Computed values

Experiment gives In0.75Ga0.25As (alloy, F-43m) a band gap of 0.57 eV (12 K, band-to-band photoluminescence peak). HISS predicts that ordered In0.75Ga0.25As (space group Cm, No. 8) has a computed largest gap near EF of 0.743 eV and a computed ε(lowest unoccupied) − ε(highest occupied) of 0.743 eV.
r2SCAN+D3(BJ) gives a neutral chlorine vacancy (VCl) (site 3 of 3) in C3Se2Cl4 (space group P2_1/m, No. 11) (periodic cell with 36 atoms) a computed largest gap near EF of 1.528 eV and a computed ε(lowest unoccupied) − ε(highest occupied) of 1.528 eV.
HSEsol predicts that aluminum-site tantalum (TaAl) in rhombohedral BiAlO3 (sublattice concentration 1/8) has a computed largest gap near EF of 2.293 eV.
AK13 gives nitrogen-site oxygen (ON) (next to 4 Al and 2 In) in scandium indium aluminum nitride Sc2InAl3N6 (space group Pmm2, No. 25) (sublattice concentration 1/24) a computed largest gap near EF of 1.901 eV and a computed ε(lowest unoccupied) − ε(highest occupied) of 0.000 eV.
AM05 predicts that silicon-site cobalt (CoSi) in K2NiF4-type Ca2SiO4 (sublattice concentration 1/5) has a computed largest gap near EF of 2.713 eV and a computed ε(lowest unoccupied) − ε(highest occupied) of 0.000 eV.
GW (G0W0 from r2SCAN) predicts that a neutral germanium vacancy (VGe) in SnHfGe2O7 (space group C2, No. 5) (periodic cell with 33 atoms) has a computed largest gap near EF of 3.931 eV and a computed ε(lowest unoccupied) − ε(highest occupied) of 3.931 eV.
AM05 gives Y substituting for Ca in RbCaH3 (space group Pm-3m) (12.5% Y) a computed largest gap near EF of 2.809 eV and a computed ε(lowest unoccupied) − ε(highest occupied) of 0.000 eV.
HISS gives a neutral sulfur vacancy (VS) (site 1 of 4) in Cd3S2Te (space group Cm, No. 8) (periodic cell with 36 atoms) a computed largest gap near EF of 2.191 eV and a computed ε(lowest unoccupied) − ε(highest occupied) of 2.191 eV.
r2SCAN+D3(BJ) gives the neutral hydrogen interstitial (H(i)) in potassium sodium silver phosphide KNa2Ag3P2 (space group R-3m, No. 166) (periodic cell with 32 atoms) a computed largest gap near EF of 0.680 eV and a computed ε(lowest unoccupied) − ε(highest occupied) of 0.000 eV.
r2SCANh gives a neutral germanium antisite on the silicon site (GeSi) (next to 1 Ge and 3 Sn) in Sn5Ge3Si6 (space group P1, No. 1) (periodic cell with 28 atoms) a computed largest gap near EF of 0.623 eV and a computed ε(lowest unoccupied) − ε(highest occupied) of 0.623 eV.
Experiment gives undoped LaTaN2O (monoclinic perovskite, C2/m) a band gap of 1.95 eV (powder, UV-vis diffuse reflectance). DD-PBE0 predicts that lanthanum-site lutetium (LuLa) (8-fold site) in LaTaN2O (space group Pmc2_1, No. 26) (sublattice concentration 1/8) has a computed largest gap near EF of 1.915 eV and a computed ε(lowest unoccupied) − ε(highest occupied) of 1.915 eV.
HISS+SOC gives tellurium-site sulfur (STe) (site 1 of 3) in a sheet of ordered W0.5Mo0.5Se0.5Te1.5 (sublattice concentration 1/18) a computed largest gap near EF of 1.333 eV and a computed ε(lowest unoccupied) − ε(highest occupied) of 1.333 eV.
GW (G0W0 from r2SCAN) predicts that the silver bismuth tungsten oxide AgBiW2O8 (space group I-4, No. 82) has a computed largest gap near EF of 4.223 eV and a computed ε(lowest unoccupied) − ε(highest occupied) of 4.223 eV.
r2SCAN+rVV10 predicts that Sc8Cu8PO15 (space group P3m1, No. 156) has a computed largest gap near EF of 1.862 eV and a computed ε(lowest unoccupied) − ε(highest occupied) of 0.000 eV.
HSEsol predicts that the neutral oxygen interstitial (O(i)) in sodium zirconium titanium fluoride NaZr2TiF11 (space group C2/m, No. 12) (periodic cell with 30 atoms) has a computed largest gap near EF of 2.559 eV, a computed ε(lowest unoccupied) − ε(highest occupied) of 2.336 eV, a total spin moment per cell of 2 μ_B and a maximum local spin moment of 0.912 μ_B.
DD-r2SCANH predicts that tin-site lead (PbSn) (site 2 of 2) in ordered Mg0.5Hg0.5SnP2 (space group I-4, No. 82) (sublattice concentration 1/8) has a computed largest gap near EF of 1.157 eV and a computed ε(lowest unoccupied) − ε(highest occupied) of 1.157 eV.
HSE gives gallium-site tantalum (TaGa) in hexagonal YGaO3 (space group P6_3cm, No. 185) (sublattice concentration 1/6) a computed largest gap near EF of 2.267 eV and a computed ε(lowest unoccupied) − ε(highest occupied) of 2.078 eV.
In experiments on undoped SrCuSF (P4/nmm), the band gap is 3.1 eV. GGA-PBEsol predicts that sulfur-site bismuth (BiS) in SrCuSF (space group P4/nmm, No. 129) (sublattice concentration 1/8) has a computed largest gap near EF of 1.036 eV and a computed ε(lowest unoccupied) − ε(highest occupied) of 0.000 eV.
LMBJ gives a neutral boron vacancy (VB) in AlBN2 (space group P-4m2, No. 115) (periodic cell with 32 atoms) (remark: doubtful: the cell, or its vacuum, may be too small for this result) a computed largest gap near EF of 0.786 eV and a computed ε(lowest unoccupied) − ε(highest occupied) of 0.667 eV.
HSE gives a neutral oxygen vacancy (VO) in manganese gallium oxide MnGa2O4 (space group I-4, No. 82) (periodic cell with 35 atoms) a computed largest gap near EF of 3.024 eV, a computed ε(lowest unoccupied) − ε(highest occupied) of 3.024 eV, a total spin moment per cell of 25 μ_B and a maximum local spin moment of 4.557 μ_B.
r2SCAN0 gives germanium-site tellurium (TeGe) in pyrite-type GeN2 (sublattice concentration 1/8) a computed largest gap near EF of 2.587 eV and a computed ε(lowest unoccupied) − ε(highest occupied) of 2.587 eV.
HSE gives silicon-site sodium (NaSi) (site 3 of 3) in HP2-SiS2 (sublattice concentration 1/12) a computed largest gap near EF of 1.659 eV, a computed ε(lowest unoccupied) − ε(highest occupied) of 1.586 eV, a total spin moment per cell of 1 μ_B and a maximum local spin moment of 0.281 μ_B.
r2SCAN+D3(BJ) gives magnesium-site vanadium (6-fold site) in ordered inverse spinel Mg2TiO4 (sublattice concentration 1/8) a computed largest gap near EF of 2.701 eV and a computed ε(lowest unoccupied) − ε(highest occupied) of 0.659 eV.
mBEEF gives a neutral native molybdenum interstitial (Mo(i)) in MoO2Cl2 (space group Cc, No. 9) (periodic cell with 30 atoms) a computed largest gap near EF of 0.889 eV and a computed ε(lowest unoccupied) − ε(highest occupied) of 0.159 eV.
r²SCAN gives oxygen-site fluorine (FO) (3-fold site) in Rb2H2SeO2Cl4 (space group Cmc2_1, No. 36) (sublattice concentration 1/8) a computed largest gap near EF of 1.354 eV and a computed ε(lowest unoccupied) − ε(highest occupied) of 1.354 eV.
HSE06+D3(BJ) predicts that bismuth-site zirconium (ZrBi) (site 1 of 2) in Bi2InSb3Te9 (space group P3m1, No. 156) (sublattice concentration 1/6) has a computed largest gap near EF of 0.391 eV and a computed ε(lowest unoccupied) − ε(highest occupied) of 0.000 eV.
HSE predicts that a sheet of HfSn4SSe9 has a computed largest gap near EF of 1.024 eV and a computed ε(lowest unoccupied) − ε(highest occupied) of 1.024 eV.
r²SCAN gives the neutral hydrogen interstitial (H(i)) in ordered Ga0.375Al0.625P (space group Amm2, No. 38) (periodic cell with 32 atoms) a computed largest gap near EF of 1.092 eV and a computed ε(lowest unoccupied) − ε(highest occupied) of 0.000 eV.
r2SCAN0 gives a neutral yttrium vacancy (VY) in Y2CI2 (space group R-3m, No. 166) (periodic cell with 35 atoms) (remark: doubtful: differences from other cells or methods may come from unequal k-meshes, smearings or other settings) a computed largest gap near EF of 1.640 eV and a computed ε(lowest unoccupied) − ε(highest occupied) of 1.640 eV.
HSE predicts that Cu4Zn2Si2TeSe7 (space group P1) (far pair) has a computed largest gap near EF of 1.677 eV, a computed ε(lowest unoccupied) − ε(highest occupied) of 1.677 eV and an energy of the pair relative to the two isolated defects of -0.036 eV.
HSE predicts that vanadium-site tantalum (Ta(V)) (site 3 of 4) in silver vanadium oxide AgVO3 (space group P1, No. 1) (sublattice concentration 1/8) (remark: doubtful: the cells may differ in a second way, such as a distortion that only some of them made, so their differences needn't come from the stated change) has a computed largest gap near EF of 3.207 eV and a computed ε(lowest unoccupied) − ε(highest occupied) of 3.207 eV.
DD-PBE0 gives the cesium magnesium arsenide CsMg4As3 (space group P4/mmm, No. 123) a computed largest gap near EF of 1.872 eV and a computed ε(lowest unoccupied) − ε(highest occupied) of 1.872 eV.